Simulation summary

TaPt3 [Pm-3m] by HSE06 (remark: without LO-TO splitting) -> top optical phonon 163 cm-1
YAlN2 [P3m1], +1.5% uniaxial strain along [1-100] by DD-RSH-CAM -> calculated smallest direct gap 3.748 eV
α-tantalum metal by PBEsol -> density of states within about 0.4 eV of the Fermi level 1.327 states/eV per atom, Drude plasma energy (mean over directions) 9.091 eV, resistivity times mean free path, ρλ (mean over directions) 4.126 10⁻¹⁶ Ω m²; vs experimental value: plasma energy = 7.2 eV (295 K, Drude fit)
Mg2ZnO3 [I4/mmm], +2.4% uniaxial strain along [110] by AM05 -> energy relative to the unstrained cell 3.408 meV/atom, uniaxial stress, positive in tension 4.724 GPa
MgZn2In2Se6 [P1], +1% biaxial strain in the (100) plane by r2SCAN -> volume 27 Å³/atom
RbVOBr4 [C2] by PBEsol -> bulk modulus 8 GPa
NbAg4 [I4/m] by WC -> density of states within about 0.2 eV of the Fermi level 1.023 states/eV per atom
Ca4N2HI [R-3m] by PBEsol -> static permittivity 16
CrPt5 [P-62m] by PBEsol (remark: not the ground state) -> energy of formation -0.1 eV/atom
Pb3SiGe4 [Amm2], on the lattice of Sn3SiGe4 by PBEsol -> density of states within about 0.2 eV of the Fermi level 0.155 states/eV per atom
WAg5 [R32] by EAM (force field) (remark: without LO-TO splitting) -> top optical phonon 173 cm-1
NbP (niobium phosphide) [R3m], on the lattice of ZrP by PBEsol -> density of states within about 0.2 eV of the Fermi level 0.944 states/eV per atom, mean Fermi velocity 3.528 10⁵ m/s, Drude plasma energy (mean over directions) 4.538 eV, Drude plasma energy (in the basal plane) 4.292 eV, Drude plasma energy (along c) 4.993 eV, resistivity times mean free path, ρλ (mean over directions) 9.151 10⁻¹⁶ Ω m²
ordered BaS0.75Te0.25 [Pmmm] by PBEsol -> energy of formation -2.0 eV/atom
Mg6HfZr2In3 [C2/m] by PBEsol -> longitudinal speed of sound in a polycrystal 4.876 km/s, transverse speed of sound in a polycrystal 2.880 km/s, elastic Debye temperature 345.2 K
VMnGa2 [F-43m] by r2SCAN (remark: doubtful: a missing or small moment may come from starting with too little spin, or none) -> energy of formation 0.1 eV/atom
LuInNb2O8 [Cm] by TPSSh -> calculated band gap 4.5 eV
L12-ordered Ni3Co, +0.8% biaxial strain in the (001) plane by r2SCAN -> longest distance from Co to its first shell of neighbours 2.486 Å
spinel magnesium orthogermanate, +2% biaxial strain in the (001) plane, other dimensions held by r2SCAN (remark: without LO-TO splitting) -> top optical phonon 735 cm-1; vs experimental value: unstrained Mg2GeO4 (Fd-3m): highest zone-centre phonon = 777 cm⁻¹ (powder, Raman)
HfNiSi [I4/mmm] by PBEsol -> elastic constant C33 351.0 GPa, elastic constant C44 108.4 GPa, Drude plasma energy (mean over directions) 4.162 eV, Drude plasma energy (in the basal plane) 3.344 eV, Drude plasma energy (along c) 5.441 eV, resistivity times mean free path, ρλ (mean over directions) 11.08 10⁻¹⁶ Ω m²
W2MoAl [P4_2/mmc] by HSE06 (remark: doubtful: it includes the strain energy of another functional's geometry) -> energy of formation -0.1 eV/atom
Ti2AgAl8 [P4/mmm] by r2SCAN -> calculated band gap 0.0 eV
Nb3Au2 [I4/mmm], +3% uniaxial strain along [100] by HSE06 -> density of states within about 0.2 eV of the Fermi level 0.524 states/eV per atom, energy relative to the unstrained cell 7.649 meV/atom, uniaxial stress, positive in tension 4.379 GPa
RhTeS2 [C2/m], +2.4% biaxial strain in the (001) plane, other dimensions held by PBEsol -> density of states within about 0.2 eV of the Fermi level 0.335 states/eV per atom, mean Fermi velocity 5.594 10⁵ m/s, energy relative to the unstrained cell 14.74 meV/atom, mean in-plane stress, positive in tension 4.533 GPa
Rb2MgI4 [I4/mmm], on the lattice of Cs2MgI4 by TASK -> calculated band gap 4.7 eV